Calculated properties

* Co2AgCuAl6 [P3m1]: GGA-PBEsol V/N 14.6 A^3/atom
* orthorhombic CS₂ [Cmce, No. 64], +1.5% biaxial strain in the (010) plane: PET-OMat-S+D3(BJ) (machine-learned potential) V/N 26.3 A^3/atom
* tetragonal AlFe₄Si₃ [P4/mmm, No. 123]: MS-PBEl V/N 10.5 A^3/atom
* hexagonal CaBaNH [P6₃mc, No. 186]: GGA-PBEsol V/N 18.9 A^3/atom
* monoclinic Sn₃Pd₇ [C2/m, No. 12], +2% biaxial strain in the (001) plane: PET-OMat-S (machine-learned potential) V/N 17.2 A^3/atom
* rhombohedral HfCuF₆ [R3̄, No. 148]: GGA-PBEsol V/N 15.3 A^3/atom
* monoclinic C₂H₈N₄O₃ [P2₁/c, No. 14], at 1 GPa: rVV10 V/N 8.1 A^3/atom [measured: C2H8N4O3 (P21/c) at ambient pressure: volume = 8.65 Å³/atom (293 K, diffraction)]
* tetragonal RhRb₅TeO₂ [P4/mmm, No. 123]: BEEF-vdW V/N 36.2 A^3/atom